Simulation summary

Within PBEsol, TiNi₂Al (Fm3̄m) is found to have a bulk modulus of 179 GPa.
MoSSe (P3̄m1) was studied in LDA, where its bulk modulus equals 64 GPa.
Within GFN1-xTB (tight binding), Sn6Ge3Si (R3m) is found to have a bulk modulus of 57 GPa.
HgTaO₃ (Pm3̄m) was studied in SevenNet-0 (machine-learned potential), where its bulk modulus equals 175 GPa.
Within SevenNet-l3i5 (machine-learned potential), Ga2CO (P3m1) is found to have a bulk modulus of 134 GPa.
Within rigid-ion Morse (force field), ScAlO₃ (C2/m) is found to have a bulk modulus of 192 GPa. Experimentally, ScAlO3 (GdFeO3-type perovskite, Pnma) has a bulk modulus of 218 GPa (isothermal, from high-pressure compression).
α-Ti (P63/mmc) was studied in PBE, where its bulk modulus equals 114 GPa. Experimentally, it has a bulk modulus of 108.4 GPa (α (hcp), 293 K).
TaP (I41md) was studied in LDA, where its bulk modulus equals 227 GPa. Experimentally, it has a bulk modulus of 225 GPa (synchrotron XRD in a diamond anvil cell).